Simulation summary

Sc3IrO6 in R-3 (+0.5% biaxial strain parallel to (0001)) was studied in PBEsol, where its theoretical smallest valence-to-conduction band gap at the same k-point equals 2.018 eV.

RbCdBiBr6 in P312 (on the lattice of CsCdBiBr6) was studied in DD-RSH-CAM, where its theoretical smallest valence-to-conduction band gap at the same k-point equals 5.717 eV.

Cd5SSeTe3 in Cm was studied in PBE0, where its theoretical smallest valence-to-conduction band gap at the same k-point equals 1.818 eV.

Ga4Al3InAs6Sb2 in Cm (uniaxial strain ε = -1.2% along [100]) was studied in GLLB-SC, where its theoretical smallest valence-to-conduction band gap at the same k-point equals 0.634 eV.

LaTaN2O in Fmmm (-3% uniaxial strain along [100]) was studied in MGGAC, where its theoretical smallest valence-to-conduction band gap at the same k-point equals 1.278 eV. As measured, unstrained LaTaN2O (alloy, Imma) has a band gap of 2.0 eV (optical measurement).

Within HSE06, Sr6Ca6SnSi5 in P-6 (+1.5% biaxial strain parallel to (0001)) is found to have a theoretical smallest valence-to-conduction band gap at the same k-point of 0.314 eV.

Within HSE06, Mg2SiO4 in I4/mmm is found to have a theoretical smallest valence-to-conduction band gap at the same k-point of 6.135 eV. In the lab, Mg2SiO4 (forsterite, Pnma) shows a band gap of 8.7 eV (300 K, normal-incidence specular reflectance).

Within TASK, C6H4Br2O2S in Pc (+2% biaxial strain in the (001) plane) is found to have a theoretical smallest valence-to-conduction band gap at the same k-point of 3.909 eV.

Ca3HfMn2O9 in P-3m1 was studied in SCAN0, where its theoretical smallest valence-to-conduction band gap at the same k-point equals 4.688 eV and its largest local spin magnetic moment μ_spin equals 2.831 μB.

Within EV93, CH5NSe2 in Pc (pressurized to 4 GPa) is found to have a theoretical smallest valence-to-conduction band gap at the same k-point of 0.986 eV.

Within HISS, 3R-MoSe2 in R3m is found to have a theoretical smallest valence-to-conduction band gap at the same k-point of 1.925 eV. Measurements on MoSe2 (2H, P63/mmc) find a smallest direct gap of 1.6 eV.

Within GW (G0W0 from HSE06), InAlP2 in P3m1 is found to have a theoretical smallest valence-to-conduction band gap at the same k-point of 2.719 eV. In experiments on Al0.5In0.5P (alloy, F-43m), the smallest direct gap is 2.69 eV (film, 5 K).

Within HSE06+D3, CdBi2S4 in R-3m is found to have a theoretical smallest valence-to-conduction band gap at the same k-point of 1.673 eV and a hole effective mass (harmonic mean over directions) of 1.370 m₀.

InSbSSe2 in P3m1 (uniaxial strain ε = -0.5% along [11-20]) was studied in HSE06+D3(BJ), where its theoretical smallest valence-to-conduction band gap at the same k-point equals 0.903 eV, its hole effective mass (harmonic mean over directions) equals 0.512 m₀ and its median of the optical transition energies equals 3.699 eV.

Within PBE0-1/3, Ba2ZrS2Te2 in I4/mmm (+1.5% uniaxial strain along [001]) is found to have a theoretical smallest valence-to-conduction band gap at the same k-point of 1.726 eV.

Within CAM-B3LYP+SOC, SrPbCr2O8 in I-4m2 is found to have a theoretical smallest valence-to-conduction band gap at the same k-point of 6.991 eV, an arithmetic mean of the Voigt and Reuss shear moduli of 18.89 GPa, an E_Hill of 51.60 GPa, an elastic stiffness constant C11 of 107.1 GPa, an elastic stiffness constant C12 of 18.70 GPa and an elastic stiffness constant C13 of 44.70 GPa.

Within HSE06, MgHg2STe2 in Cm (pressurized to 2 GPa) is found to have a theoretical smallest valence-to-conduction band gap at the same k-point of 0.939 eV.

Hf3Si2GeN8 in Cm (pressurized to 10 GPa) was studied in LAK, where its theoretical smallest valence-to-conduction band gap at the same k-point equals 1.547 eV.

Within HSE06, CsAg2AuS2 in C2/c (on the lattice of RbAg2AuS2) is found to have a theoretical smallest valence-to-conduction band gap at the same k-point of 2.679 eV.

Within mBEEF, AlAgMo2O8 in P-3m1 is found to have a theoretical smallest valence-to-conduction band gap at the same k-point of 3.674 eV.

NaCd2AlTe4 in I-42m was studied in PBE0, where its theoretical smallest valence-to-conduction band gap at the same k-point equals 2.607 eV.

Si20H46N2O2Zn2 in P-1 was studied in rVV10, where its theoretical smallest valence-to-conduction band gap at the same k-point equals 3.035 eV.

C7H9NO2S in P1 (pressurized to 2 GPa) was studied in GW (G0W0 from PBE), where its theoretical smallest valence-to-conduction band gap at the same k-point equals 6.198 eV.

Within PBE0, AgCuCdSiSe4 in I-4 is found to have a theoretical smallest valence-to-conduction band gap at the same k-point of 2.052 eV.

SrHfSn2O6 in F-43m was studied in r2SCAN, where its theoretical smallest valence-to-conduction band gap at the same k-point equals 3.305 eV.

In8Al2AsPSb8 in C222 was studied in HSE06, where its theoretical smallest valence-to-conduction band gap at the same k-point equals 0.541 eV.

Within GLLB-SC, Mg4SSe3 in Amm2 (+3.6% biaxial strain parallel to (001)) is found to have a theoretical smallest valence-to-conduction band gap at the same k-point of 4.781 eV.

Within PBEsol, BaCdO2 in P4/nmm (fixed BaZnO2 cell) is found to have a theoretical smallest valence-to-conduction band gap at the same k-point of 2.414 eV.

Within MS-PBEl, Sr2MgCl6 in C2/m is found to have a theoretical smallest valence-to-conduction band gap at the same k-point of 5.201 eV.

Within HSE06, LiHg2InSe2S2 in P-4 (+2% equibiaxial strain in (001), other strain components zero) is found to have a theoretical smallest valence-to-conduction band gap at the same k-point of 1.458 eV.

SnGe3Se3Te in Pm (+1.12% shear deformation between [010] and [100]) was studied in HSE06@PBE, where its theoretical smallest valence-to-conduction band gap at the same k-point equals 1.033 eV.

CuNbN2 in R-3m was studied in PBEsol0, where its theoretical smallest valence-to-conduction band gap at the same k-point equals 2.182 eV.